With DFT-PBE, we obtain for Cs2LiSbS4 (C2) a computed VBM–CBM gap of 2.14 eV.
With DFT-r2SCAN, we obtain for BaCdSn (P63/mmc) a ρ of 5.92 g/cc, an E_coh per atom of 2.79 eV atom⁻¹ and a N(EF) of 0.07 per eV per atom.
With DFT-HSE06, we obtain for Lu2HfO5 (Cmcm) a computed Eg^dir of 5.89 eV.
With r²SCAN+rVV10, we obtain for B12Bi (R-3m) (treated as non-magnetic) a ΔEf of 0.11 eV atom⁻¹.
With DFT-PBE, we obtain for MnRh4Al3 (Im-3m) a maximum local moment m_max of 3.55 μB, a magnetization of 0.00 T, a magnitude of the spin polarisation of the Fermi-level density of states of 0.0 % and a FM stabilisation energy against the most favourable competing order of -32 meV per magnetic atom.
With r²SCAN+rVV10, we obtain for CsLiAu2Te2 (Cccm) a ΔEf of -0.68 eV atom⁻¹.
Calculations on LiCaYF6 (P-3) with DFT-r2SCAN yield a ρ of 4.04 g/cc, an E_hull (compound itself excluded from the hull) of 21 meV atom⁻¹ and an E_coh per atom of 5.55 eV atom⁻¹.
With DFT-r2SCAN, we obtain for L21 Ni2NbGa a ρ of 8.90 g/cc, an E_hull (compound itself excluded from the hull) of 40 meV atom⁻¹, an E_coh per atom of 5.00 eV atom⁻¹ and a N(EF) of 0.52 per eV per atom.
Calculations on Li2PbI4 (P3m1) with optB86b-vdW yield a ρ of 4.71 g/cc and an E_hull (compound itself excluded from the hull) of 39 meV atom⁻¹.
With DFT-r2SCAN, we obtain for antiperovskite La3AlN a ΔEf of -0.88 eV atom⁻¹.
Calculations on Er6AcIr2Po2 (Imm2) (element: F) with DFT-r2SCAN (remark: 4f levels left out) yield an average binding energy of interstitial F of 5.88 eV, a volume expansion upon F insertion of 3.5 %, a ΔE vs. competing phases (F-filled host) of 63 meV atom⁻¹, an avg. E_bind of F inserted into the host of 5.88 eV and an abs(ΔV)/number of F atoms inserted of 5.5 Å^3.
Calculations on NbMnSb2 (P-3m1) with r²SCAN+rVV10 yield a maximum local moment m_max of 3.79 μB, a magnetization of 0.52 T, a magnitude of the spin polarisation of the Fermi-level density of states of 36 % and a FM stabilisation energy against the most favourable competing order of 46 meV per magnetic atom.
Calculations on RbPbBiFe2S6 (C2/m) with DFT-r2SCAN yield a maximum local moment m_max of 3.47 μB, a magnetization of 0.00 T and a FM stabilisation energy against the most favourable competing order of -409 meV per magnetic atom.
Calculations on K2MnTe2 (Ibam) with DFT-r2SCAN yield a ρ of 3.54 g/cc, an E_hull (compound itself excluded from the hull) of -39 meV atom⁻¹ and an E_coh per atom of 2.99 eV atom⁻¹.
Calculations on L12-ordered NiPd3 with DFT-r2SCAN yield a magnetic moment per atom of 0.51 Bohr magnetons per atom.
With DFT-r2SCAN, we obtain for LiAlGeO4 (I-4) a computed VBM–CBM gap of 4.83 eV.
With r²SCAN+U, we obtain for NaFeO2 (P63/mmc) a maximum local moment m_max of 4.03 μB, a magnetization of 0.00 T and a FM stabilisation energy against the most favourable competing order of -2 meV per magnetic atom. Experiment gives NaFeO2 (R-3m) a saturation moment per atom of 1.25 μB (in a saturating field, pulsed-field magnetization to 25 T). Experiment gives NaFeO2 (β, Pna21) an ordered moment of 4.2 μB (for Fe, 290 K).
With DFT-r2SCAN, we obtain for NbON (Pca21) an atomic volume of 10.5 A^3/atom. Experimentally, NbON (P21/c) has a volume of 10.65 Å³/atom (diffraction).
Calculations on AgSn2P2 (R-3m) with DFT-r2SCAN yield a ρ of 5.93 g/cc, an E_hull (compound itself excluded from the hull) of 137 meV atom⁻¹, an E_coh per atom of 3.15 eV atom⁻¹ and a N(EF) of 0.20 per eV per atom.
Calculations on TlNbCl3 (P-6) with r²SCAN+U yield an atomic volume of 25.8 A^3/atom.
With r²SCAN+U, we obtain for beta-Zn2V2O7 (C2/m) a ΔEf of -2.13 eV atom⁻¹.
With DFT-r2SCAN, we obtain for Li7H3O2 (I4/mmm) a shear modulus of elasticity of 29 GPa and an elastic modulus of 71 GPa.
With r²SCAN+rVV10, we obtain for PbCrO3 (Imma) a maximum local moment m_max of 1.93 μB, a magnetization of 0.41 T, a magnitude of the spin polarisation of the Fermi-level density of states of 98 % and a FM stabilisation energy against the most favourable competing order of 39 meV per magnetic atom. Experiment gives PbCrO3 (cubic perovskite, Pm-3m) an ordered moment of 2.2 μB (powder, for Cr, neutron diffraction).
With HSE06+D3, we obtain for Tl2LuYO4 (P3m1) a ΔEf of -2.51 eV atom⁻¹.